compound & space group & system & experimental value & method & result \\
\hline
WMo3Se8 & Pmm2 & +1.5% uniaxial strain along [100] & - & rev-vdW-DF2 & cell volume per atom 21 Å3/atom \\
BaFe4Cu5Sn4 & I4/mcm & - & - & PBE & lattice constant a 8.682 angstrom; lattice parameter c 12.78 angstrom \\
anosovite-type tantalum(V) nitride & - & -1% biaxial strain in the (001) plane & - & PBEsol & first-shell N bond distance (max.) 2.233 angstrom; relative change in the (001) interplanar spacing 0.806 % \\
ordered W0.75Mo0.25O3 & I4mm & - & - & PET-OMat-S (machine-learned potential) & cell volume per atom 14 Å3/atom \\
Ag2CoAl & P4/mmm & at 2 GPa & - & EAM (force field) & cell volume per atom 15 Å3/atom \\
ζ′-Au5Sn & - & - & - & PBE & density of states within about 0.2 eV of the Fermi energy 0.264 states/eV per atom \\
PbAl7 & P4/mmm & - & - & PET-OMat-S (machine-learned potential) & ΔHf 0.2 eV atom⁻¹ \\
ordered Hf0.5Ti0.5S2 & P-3m1 & -1% biaxial strain in the (0001) plane & - & PBE+D3(BJ) & lattice constant a 3.464 angstrom; lattice parameter c 11.31 angstrom; mass per unit volume 5.011 g/cm³; average nearest-neighbor distance ⟨dNN⟩ 2.473 angstrom; minimum first-shell coordination distance d_min of S 2.434 angstrom; first-shell S bond distance (max.) 2.513 angstrom \\
TaMoS4 & P-6m2 & -1.5% biaxial strain in the (0001) plane & - & PBE+D3(BJ) & density of states within about 0.2 eV of the Fermi energy 0.385 states/eV per atom; elastic strain energy 7.436 meV/atom; average of the two in-plane principal stresses (tension taken as positive) -4.309 GPa \\
hafnium oxide & Pa-3 & - & HfO2 (P21/c): volume = 11.53 Å³/atom (diffraction) & MACE-MPA-0 (machine-learned potential) & cell volume per atom 12 Å3/atom \\
tungsten mononitride & P63/mmc & - & - & PBE+SOC & density of states within about 0.2 eV of the Fermi energy 0.304 states/eV per atom \\
TlSbO3 & R-3 & - & a = 5.315, c = 21.514 Å (powder, X-ray diffraction) & r²SCAN & mass per unit volume 6.883 g/cm³; average nearest-neighbor distance ⟨dNN⟩ 2.108 angstrom; lattice constant a 5.332 angstrom; lattice parameter c 22.00 angstrom; average distance from the Tl site to its 6 nearest neighbors 3.091 angstrom \\